First-principles data

Task: estimate the mBEEF result for Y2LaO4I (#123).
Answer: calculated band-gap energy 2.8 eV

Task: estimate the r2SCAN meta-GGA result for Cd2KCsSPo2 (#8) ((001)-plane biaxial strain: +3.6%, cell clamped out of plane).
Answer: calculated direct gap Eg,dir 1.341 eV

Task: estimate the PET-OMAD-S (machine-learned potential) result for In4PAs2Sb (#111).
Answer: lowest zone-center optical phonon frequency (negative if imaginary) 47.46 cm⁻¹, Tr(κL)/3 at 300 K 12.50 W m⁻¹ K⁻¹, κL perpendicular to c at 300 K 12.16 W m⁻¹ K⁻¹, phonon thermal conductivity along the c-axis at 300 K 13.19 W m⁻¹ K⁻¹ and lattice thermal conductivity (κxx + κyy + κzz)/3 at 300 K with one isotope per element 12.53 W m⁻¹ K⁻¹

Q: What does r2SCAN meta-GGA give for PtW (#51) (remark: doubtful: the average over energy may be far from the value at the Fermi level itself, and can even change the other way)?
A: The D(E) averaged from about 0.2 eV below to about 0.2 eV above EF is 0.589 states/eV per atom.

Task: estimate the r2SCAN meta-GGA result for antifluorite K2O (#225).
Answer: atomic volume 22 Å³/atom
As measured, it has a volume of 22.22 Å³/atom (diffraction).

Q: What does HSE06 hybrid DFT give for ordered Ba0.5Ca0.5Te (#123)?
A: The E_form is -1.9 eV per atom.

Task: estimate the LC-ωPBE result for 6H-SiC (#186) (biaxially strained by +1% in the (10-10) plane).
Answer: calculated band-gap energy 7.7 eV
In experiments on unstrained SiC (6H, P63mc), the band gap is 3.0 eV (300 K).

Q: What does r2SCAN meta-GGA give for AgCu3Cl4 (#121) (biaxially strained by +1.6% in the (001) plane)?
A: The strain energy per atom is 0.651 meV per atom and the mean in-plane stress (negative in compression) is 0.313 GPa.

Task: estimate the MACE-MPA-0 (machine-learned potential) result for NaICl2 (#15) (remark: without LO-TO splitting).
Answer: highest Γ-point phonon frequency 274 cm⁻¹

Task: estimate the r2SCAN meta-GGA result for Cd3Nb (#221).
Answer: atomic volume 19 Å³/atom
When it is measured, the volume is 18.72 Å³/atom (diffraction).

Q: What does GGA-PBEsol give for Mg3ZnS2Te2 (Pmm2)?
A: The calculated band-gap energy is 1.6 eV.

Q: What does GGA-PBEsol give for IrRbSe2 (#166) (remark: without LO-TO splitting)?
A: The highest Γ-point phonon frequency is 218 cm⁻¹.

Task: estimate the HSE03 result for Sn2AgMgSr (#119) (ε = +3% along [001], all other strain components zero).
Answer: calculated band-gap energy 0.0 eV

Q: What does PET-OMAD-S (machine-learned potential) give for Sn2Zn2S3Se (#160)?
A: The E_form is -0.5 eV per atom.

Task: estimate the r²SCAN+SOC result for Ti2Se (P63/mmc).
Answer: E_form -0.8 eV per atom

Q: What does vdW-DF-cx give for VW3N4 (Amm2) (remark: doubtful: it includes the strain energy of another functional's geometry)?
A: The E_form is -0.8 eV per atom.

Task: estimate the r2SCAN meta-GGA result for TaScO4 (#15) (biaxially strained by -2.4% in the (001) plane) (remark: without LO-TO splitting).
Answer: highest Γ-point phonon frequency 847 cm⁻¹

Task: estimate the r2SCAN meta-GGA result for PdAg3Ta2 (#6).
Answer: aggregate shear-wave velocity VS 2.109 km/s and θD from the mean sound velocity 276.1 K

Q: What does HISS give for AgCu2GaO4 (I-42m)?
A: The calculated band-gap energy is 3.0 eV.

Task: estimate the GGA-PBEsol result for K3Sr3P2Sb (P-62m).
Answer: E_form -0.6 eV per atom

Q: What does DFT-LDA give for Co2Si (#225)?
A: The total magnetic moment per atom is 0.1 Bohr magnetons per atom.

Q: What does HSE06 hybrid DFT give for AgSbS (#12) (pressure: 3 GPa)?
A: The atomic volume is 23 Å³/atom.

Q: What does rSCAN give for GaCuY2 (#225)?
A: The E_form is -0.5 eV per atom.

Task: estimate the HSE06 hybrid DFT result for C15 Cr2Nb (#227) (uniaxial strain ε = +1.6% along [001]) (remark: without LO-TO splitting).
Answer: highest Γ-point phonon frequency 415 cm⁻¹